{"formula": "FeNbTe4", "sg": "P2/m, monoclinic", "xc": "rev-vdW-DF2", "lattice constant a [Å]": 6.159, "lattice constant b [Å]": 3.656, "lattice constant c [Å]": 6.783, "density [g/cm³]": 7.166, "mean distance to the nearest neighbour [Å]": 2.649, "β of the conventional cell [°]": 90.67}
{"formula": "SnGe2Te3", "sg": "P-3m1, trigonal", "xc": "PBEsol", "lattice constant a [Å]": 4.252, "lattice constant c [Å]": 10.45, "density [g/cm³]": 6.564, "mean distance to the nearest neighbour [Å]": 2.985, "shortest distance from Sn to its first shell of neighbours [Å]": 3.114, "longest distance from Sn to its first shell of neighbours [Å]": 3.114}
{"formula": "Ta4Ni2C", "sg": "Fd-3m, cubic", "xc": "PBE", "lattice constant a [Å]": 11.68, "experimental value": "a = 11.61 Å (powder)"}
{"formula": "YSc2In2N5", "sg": "R3m", "case": "-1.5% biaxial strain in the (0001) plane", "xc": "PBE", "lattice constant a [Å]": 3.279, "lattice constant c [Å]": 40.21, "density [g/cm³]": 6.367, "mean distance to the nearest neighbour [Å]": 2.297, "shortest distance from Sc to its first shell of neighbours [Å]": 2.255, "longest distance from Sc to its first shell of neighbours [Å]": 2.304}
{"formula": "InGaN2", "sg": "P6_3mc, hexagonal", "case": "P = 6 GPa", "xc": "PBEsol", "lattice constant a [Å]": 3.251, "lattice constant c [Å]": 10.56, "density [g/cm³]": 7.303, "mean distance to the nearest neighbour [Å]": 1.959, "shortest distance from Ga to its first shell of neighbours [Å]": 1.864, "longest distance from Ga to its first shell of neighbours [Å]": 2.024}
{"formula": "WSTe", "case": "atomically thin sheet", "xc": "PBEsol", "lattice constant a [Å]": 3.317, "mean distance to the nearest neighbour [Å]": 2.514, "height between the outermost atoms [Å]": 3.386}
{"formula": "Bi2RuFeO6", "sg": "C2/m", "xc": "PBE", "lattice constant a [Å]": 5.826, "lattice constant b [Å]": 5.413, "lattice constant c [Å]": 8.126, "density [g/cm³]": 8.694, "mean distance to the nearest neighbour [Å]": 2.037, "β of the conventional cell [°]": 90.29}
{"formula": "TiNb2CN2", "sg": "P3m1", "case": "+1.2% uniaxial strain along [11-20]", "xc": "r2SCAN", "lattice constant a [Å]": 3.089, "lattice constant c [Å]": 7.635, "density [g/cm³]": 7.155, "mean distance to the nearest neighbour [Å]": 2.175, "shortest distance from Nb to its first shell of neighbours [Å]": 2.192, "longest distance from Nb to its first shell of neighbours [Å]": 2.235}